Cu3Al5 (C2/m), (100) surface, 4.6 Å film / GGA-PBEsol (remark: doubtful) / mean density of states in a window of roughly ±0.2 eV centred on E_F 0.366 states/eV per atom
Ti3TaCoAl5 (P4mm), (110) surface, 5.9 Å film / r2SCAN meta-GGA (remark: doubtful: the cells may be in different spin or electronic states, so their differences needn't come from the stated change) / mean density of states in a window of roughly ±0.2 eV centred on E_F 0.869 states/eV per atom
orthorhombic titanium sulfide Ti3S (Cmcm, #63) / GGA-PBEsol / mean density of states in a window of roughly ±0.2 eV centred on E_F 0.752 states/eV per atom / shear modulus (VRH average) 75.74 GPa / Hill-averaged Young's modulus 195.1 GPa / VRH Poisson's ratio 0.288 / speed of sound (longitudinal, polycrystalline) 7.121 km/s / shear sound speed (polycrystalline) 3.888 km/s
CaNi2Ga (P63/mmc), (11-20) surface, 10.2 Å film / DFT-LDA (remark: doubtful) / mean density of states in a window of roughly ±0.2 eV centred on E_F 0.780 states/eV per atom
hcp Ni (P63/mmc, #194) / PBEsol+SOC / mean density of states in a window of roughly ±0.2 eV centred on E_F 1.971 states/eV per atom / maximum spin magnetic moment on a single atom 0.639 Bohr magnetons / largest absolute orbital contribution to an atom's magnetic moment 0.050 Bohr magnetons [experiment: Ni (Fm-3m): ordered moment = 0.62 μB (for Ni, neutron scattering)]
In3Se2S2 (C2/m) / r2SCAN+SOC / mean density of states in a window of roughly ±0.2 eV centred on E_F 0.184 states/eV per atom
tetragonal WPtNi intermetallic (I4mm, #107), (110) slab, d_slab = 7.7 Å / r2SCAN meta-GGA / mean density of states in a window of roughly ±0.2 eV centred on E_F 0.946 states/eV per atom
trigonal MgScCu2Ga2 intermetallic (P-3m1, #164), (11-20) slab, d_slab = 6.4 Å / r2SCAN meta-GGA / mean density of states in a window of roughly ±0.2 eV centred on E_F 0.608 states/eV per atom
Ru6Pt (R-3m) / HSE06 hybrid DFT / mean density of states in a window of roughly ±0.2 eV centred on E_F 0.874 states/eV per atom
hexagonal BaY3Ru intermetallic (P63/mmc, #194) / GGA-PBEsol / mean density of states in a window of roughly ±0.2 eV centred on E_F 0.922 states/eV per atom / shear modulus (VRH average) 21.77 GPa / Hill-averaged Young's modulus 52.99 GPa / C11 59.96 GPa / C12 19.03 GPa / C13 13.15 GPa
(001) tetragonal holmium titanium germanide HoTiGe surface (P4/nmm, #129), d_slab = 7.6 Å / PBEsol+SOC / mean density of states in a window of roughly ±0.2 eV centred on E_F 1.566 states/eV per atom / maximum spin magnetic moment on a single atom 3.408 Bohr magnetons / largest absolute orbital contribution to an atom's magnetic moment 3.648 Bohr magnetons
orthorhombic YAu intermetallic (Cmcm, #63) / r2SCAN meta-GGA / mean density of states in a window of roughly ±0.2 eV centred on E_F 0.697 states/eV per atom / average electron speed at the Fermi level 3.859 10⁵ m/s
Nb5Mo4Ru (P4/mmm), (110) surface, 4.5 Å film / HSE06 hybrid DFT (remark: doubtful) / mean density of states in a window of roughly ±0.2 eV centred on E_F 0.941 states/eV per atom
monoclinic tantalum chromium sulfide Ta2CrS6 (C2/m, #12), free-standing 2D crystal, N = 2 layers / rVV10 / mean density of states in a window of roughly ±0.2 eV centred on E_F 0.319 states/eV per atom / spin polarization near the Fermi level -53.02 % / maximum spin magnetic moment on a single atom 2.370 Bohr magnetons
cubic MgIrRhAl intermetallic (F-43m, #216), (110) slab, d_slab = 6.4 Å / DFT-LDA (remark: doubtful) / mean density of states in a window of roughly ±0.2 eV centred on E_F 0.717 states/eV per atom
tetragonal Ti8Al intermetallic (I4/mmm, #139), (001) slab, d_slab = 7.9 Å / GGA-PBEsol / mean density of states in a window of roughly ±0.2 eV centred on E_F 1.565 states/eV per atom